Computed values

ordered FrTlI<sub>1.5</sub>Br<sub>0.5</sub> (Pm), -2% uniaxial strain parallel to [001] | mTASK | calculated minimum direct band gap: 5.403 eV
Ga5As4Sb (Imm2) | GFN1-xTB (tight binding) | lowest optical phonon frequency at Γ (imaginary shown as negative): 34.98 cm⁻¹
Sn<sub>3</sub>S<sub>2</sub>I<sub>2</sub> (C2/m) | HISS | calculated bandgap: 1.49 eV
orthorhombic tin(II) sulfide (Pnma), -1% uniaxial strain parallel to [001] | GGA-PBEsol (remark: doubtful: it relaxed to a cell whose proportions differ from the given one's by over 8%) | volume per atom: 23.4 Å3/atom; vs experiment: unstrained SnS (Pnma): volume = 24.31 Å³/atom (diffraction)